Formula	Space group	Functional	Remark	Highest optical phonon frequency at Γ [cm-1]	observed
Y<sub>4</sub>N<sub>2</sub>Te<sub>2</sub>S	C2/m	r²SCAN	without LO-TO splitting	645	-
Mg<sub>17</sub>Ba<sub>2</sub>	R-3m	r²SCAN	without LO-TO splitting	284	-
Mn<sub>2</sub>La<sub>2</sub>O<sub>7</sub>	Fd-3m	r2SCAN+U	without LO-TO splitting	595	-
C (carbon)	Fd-3m	r²SCAN	without LO-TO splitting	1324	highest zone-centre phonon = 1332 cm⁻¹ (diamond, single crystal, Raman)
CdGeAsP	I212121	r²SCAN	without LO-TO splitting	355	-
SnCu<sub>2</sub>SeS<sub>2</sub>	Cmc2<sub>1</sub>	r²SCAN	without LO-TO splitting	348	-
WF<sub>5</sub> (tungsten pentafluoride)	C2/c	r2SCAN+U+rVV10	without LO-TO splitting	730	WF5 (C2/m): highest zone-centre phonon = 751 cm⁻¹ (powder, 295 K, ATR infrared spectroscopy)
Cs2Na12S7	P-3	r²SCAN	has imaginary modes; without LO-TO splitting	286	-
Tb<sub>2</sub>O<sub>7</sub>Se<sub>2</sub>	P4<sub>2</sub>/ncm	r²SCAN	without LO-TO splitting	828	-
Mo<sub>2</sub>GaAgO<sub>8</sub>	P-3m1	r²SCAN	has imaginary modes; without LO-TO splitting	990	-
Al<sub>2</sub>EuCl<sub>8</sub>	P2/c	r2SCAN+rVV10	without LO-TO splitting	532	-
IrBa<sub>2</sub>O<sub>5</sub>	Pnma	r²SCAN	without LO-TO splitting	737	-
BiLaCa<sub>2</sub>O<sub>6</sub>	R-3	r²SCAN	without LO-TO splitting	621	-
AgMnSnSe4	Imma	r²SCAN	without LO-TO splitting	233	-
ZnCa<sub>2</sub>Si<sub>2</sub>O<sub>7</sub>	P-42<sub>1</sub>m	r²SCAN	without LO-TO splitting	1026	-
HfSe<sub>2</sub>O<sub>8</sub>	P-3m1	r2SCAN+rVV10	has imaginary modes; without LO-TO splitting	1039	-
BiCa<sub>2</sub>F	P2<sub>1</sub>/c	r2SCAN+rVV10	without LO-TO splitting	369	-
C<sub>4</sub>H<sub>5</sub>LiO<sub>6</sub> (lithium hydrogen tartrate)	P2<sub>1</sub>	r2SCAN+rVV10	without LO-TO splitting	3454	-
PtSiS	Pca2<sub>1</sub>	r²SCAN	without LO-TO splitting	452	-
ZnSrBaAs<sub>2</sub>	Cmc2<sub>1</sub>	r2SCAN+rVV10	without LO-TO splitting	191	-
cubic sodium bromate	P213	r²SCAN	without LO-TO splitting	825	-
BaMn2V2O8	I41/acd	r2SCAN+U	without LO-TO splitting	893	-
SnInF<sub>4</sub>	P-1	r²SCAN	has imaginary modes; without LO-TO splitting	546	-
VPdSrO<sub>5</sub>	P-1	r²SCAN	without LO-TO splitting	904	-
Cu<sub>2</sub>BaO<sub>2</sub>	I4<sub>1</sub>/amd	r²SCAN	without LO-TO splitting	612	-
AgCrOF4	P-1	r2SCAN+U	without LO-TO splitting	528	-
SnP2O6	Cc	r²SCAN	without LO-TO splitting	1252	-
Fe<sub>3</sub>Y	P6<sub>3</sub>/mmc	r²SCAN	without LO-TO splitting	284	-
GeSiS4	I-4	r²SCAN	without LO-TO splitting	527	-
RuTi<sub>3</sub>O<sub>8</sub>	Immm	r²SCAN	has imaginary modes; without LO-TO splitting	794	-
CrCoSe<sub>2</sub>	Pmm2	r2SCAN+rVV10	without LO-TO splitting	288	-
MgTa2O6	P321	r²SCAN	without LO-TO splitting	892	-